Calculated properties

[rVV10] rhombohedral SnZnSeTe [#160] (remark: without LO-TO splitting): highest optical phonon frequency at Γ = 198 cm⁻¹
[GGA-PBE] trigonal AgCuCl2 [#156], +1.2% biaxial strain parallel to (0001) (remark: without LO-TO splitting): highest optical phonon frequency at Γ = 232 cm⁻¹
[Tersoff (force field)] trigonal ordered Si0.5Ge0.5 [#156], uniaxially strained by -1.5% along [1-100], zero transverse strain (remark: without LO-TO splitting): highest optical phonon frequency at Γ = 509 cm⁻¹ [experimental value: Si0.5Ge0.5 (diamond-type random alloy, Fd-3m): highest zone-centre phonon 490 cm⁻¹ (film, 300 K, Raman scattering)]
[SevenNet-0 (machine-learned potential)] TiTaW2 [P4/mmm] (remark: without LO-TO splitting): highest optical phonon frequency at Γ = 201 cm⁻¹